DFT results

Compound; Space group; Case; Theory; Remark; Result; experiment
trigonal lutetium(III) oxide; P-3m1; keeping the Tb2O3 lattice; PBEsol; -; "mean distance to the nearest neighbour 2.271 Å; mean distance from the Lu site to its 7 nearest neighbours 2.367 Å"; -
monoclinic Cu2B2SSe3; C2; C2 configuration, 42% heteroatomic pairs; PBEsol; doubtful: it relaxed to a cell whose proportions differ from the given one's by over 8%; volume 15.8 Å³ per atom; -
orthorhombic InRu2P (indium ruthenium phosphide); Cmcm; -; OFR2; doubtful: it includes the strain energy of another functional's geometry; formation energy -0.32 eV per atom; -
CrHg3; I4/mmm; -; LDA; not the ground state; "density of states within about 0.4 eV of the Fermi level 0.528 states/eV per atom; highest zone-centre vibration of the computed cell 134.1 cm⁻¹; largest spin moment on one atom 3.826 μB; magnetocrystalline anisotropy (positive for an easy axis) -0.055 meV/atom; magnetocrystalline anisotropy per volume (positive for an easy axis) -0.460 MJ/m³; orbital moment of the most magnetic element -0.100 μB"; -
PdF3; R-3c; -; r2SCAN; -; "lattice constant a 5.043 Å; density 5.196 g/cm³; mean distance to the nearest neighbour 2.009 Å; shortest distance from Pd to its first shell of neighbours 2.009 Å; longest distance from Pd to its first shell of neighbours 2.009 Å"; a = 5.009, c = 14.118 Å (diffraction)
orthorhombic SnSiO4; Cmmm; -; WC; -; theoretical smallest direct gap 2.140 eV; -
orthorhombic intermetallic Ta6W5Nb; Immm; -; HISS; -; density of states within about 0.4 eV of the Fermi level 0.715 states/eV per atom; -
trigonal intermetallic Mn2Ni5Co; P3m1; -; SevenNet-l3i5 (machine-learned potential); without LO-TO splitting; highest zone-center phonon frequency 375 cm⁻¹; -
KH2PO3Se; Cm; -; r2SCAN; -; formation energy -1.61 eV per atom; -
orthorhombic ZnCdH4F8; F222; -; SevenNet-0+D3(BJ) (machine-learned potential); -; volume 9.6 Å³ per atom; -
orthorhombic LaPdGaSi (lanthanum palladium gallium silicide); Cmcm; -; HSE06; -; volume 20.5 Å³ per atom; -
cubic carbon diselenide; Pa-3; under 1.5 GPa; evGW0@PBEsol; -; theoretical smallest direct gap 3.981 eV; -
rhombohedral La2InTe (lanthanum indium telluride); R-3m; -; PBEsol; -; lowest optical phonon at the zone centre (negative if imaginary) 92.86 cm⁻¹; -
MnP-type vanadium monosulfide; -; [100] axis strained uniaxially by +1.6%; PBEsol; -; volume 13.0 Å³ per atom; unstrained VS (Pnma): volume 14.11 Å³/atom (diffraction)
hexagonal Ba2CuAgSb2 (barium copper silver antimonide); P-6m2; [11-20] axis strained by +2%, remaining dimensions unchanged; r2SCAN; -; "mean distance to the nearest neighbour 3.029 Å; shortest distance from Ag to its first shell of neighbours 2.755 Å; longest distance from Ag to its first shell of neighbours 2.773 Å"; -
monoclinic Cu4BeZnGe2Se6Te2; Pm; -; r2SCAN; -; "shortest distance from Cu to its first shell of neighbours 2.393 Å; longest distance from Cu to its first shell of neighbours 2.535 Å"; -